DFT results

PBE+D3(BJ) gives TaWS2Se2 [Pm] an atomic volume of 19 A^3/atom. PET-MAD-S 1.6+D3(BJ) (machine-learned potential) gives ordered Sn0.5Ge0.5S2 [P2/m] an atomic volume of 21 A^3/atom. optB88-vdW predicts that ordered Mg2Sn0.5Si0.5 [P4/mmm] has an atomic volume of 24 A^3/atom. PET-MAD-S 1.6 (machine-learned potential) predicts that Zn2CdF2Br4 [I4/mmm] has an atomic volume of 24 A^3/atom. SevenNet-l3i5 (machine-learned potential) predicts that Zn2PBr [P2] has an atomic volume of 23 A^3/atom. MACE-MPA-0+D3(BJ) (machine-learned potential) gives Bi3Sb3Se2STe6 [Cm] an atomic volume of 31 A^3/atom. MACE-MPA-0 (machine-learned potential) predicts that ScTiFe2O6 [R3] (remark: not the ground state) has an atomic volume of 11 A^3/atom. rigid-ion Morse (force field) gives magnesium metagermanate [C2/m] an atomic volume of 11 A^3/atom. In experiments on MgGeO3 (C2/c), the volume is 10.88 Å³/atom (293 K, diffraction). DFT-PBEsol predicts that TaNb2V3N6 [Amm2] has an atomic volume of 9 A^3/atom. DFT (LDA) gives Al6PAs2Sb3 [Pm] an atomic volume of 25 A^3/atom. DFT-PBEsol predicts that Sr2CuO3 [Immm] has an atomic volume of 14 A^3/atom. Experimentally, Sr2CuO3 (Immm) has a volume of 14.54 Å³/atom (diffraction). DFT-PBEsol gives 3C-elemental silver an atomic volume of 17 A^3/atom. Measurements on it find a volume of 17.06 Å³/atom (diffraction).